Calculated properties

Crystal	Space group	Case	Method	Result	lab value
monoclinic ordered Cd0.75Zn0.25Se	Cm	-	GGA-PBEsol	volume 26.6 Å³/atom	-
cubic Nb1 Ti1	Fd-3m	-	DFT-LDA	density of states within about 0.2 eV of the Fermi level 1.897 states/eV per atom; mean Fermi velocity 3.517 10⁵ m/s	-
hexagonal La2O3	P-3m1	+3% uniaxial strain along [11-20]	GGA-PBEsol	calculated band gap 3.67 eV	unstrained La2O3 (P-3m1): band gap = 6.0 eV (indirect, approximate)
NbRh2	Cmcm	on the lattice of WRh2	r²SCAN+rVV10	density of states within about 0.2 eV of the Fermi level 0.853 states/eV per atom	-
monoclinic As1 Cl4 Rb1	C2	-	GGA-PBEsol	highest zone-centre vibration of the computed cell 372.3 cm⁻¹	-
monoclinic S7 Sc2 Si2	C2/m	-	r²SCAN	mean distance from the S site to its first shell of neighbours 2.115 Å	-
monoclinic ordered WSe0.5S0.5Te	Pm	-	HSE	calculated band gap 0.92 eV	-
cubic Au1 In1 Li1 Y1	F-43m	-	GGA-PBEsol	shear modulus (Hill average) 47.45 GPa; Young's modulus (Hill average) 119.8 GPa; elastic constant C11 121.9 GPa; elastic constant C12 64.98 GPa; elastic constant C44 66.84 GPa; Poisson's ratio (Hill average) 0.262	-
orthorhombic Hf4 N1	Cmmm	on the lattice of Ti4N	TPSS	density of states within about 0.2 eV of the Fermi level 0.528 states/eV per atom	-
L21 MnCo2Al	-	-0.8% biaxial strain in the (001) plane	r²SCAN-L	net magnetic moment 1.01 μB/atom	unstrained MnCo2Al (Fm-3m): saturation moment per atom = 1.018 μB
rhombohedral Bi4 S1 Se2	R-3m	at 1.5 GPa	r²SCAN+rVV10	volume 28.8 Å³/atom	-
monoclinic ordered BSi1.5Ge0.5P	C2	-	MACE-MPA-0 (machine-learned potential)	volume 15.4 Å³/atom	-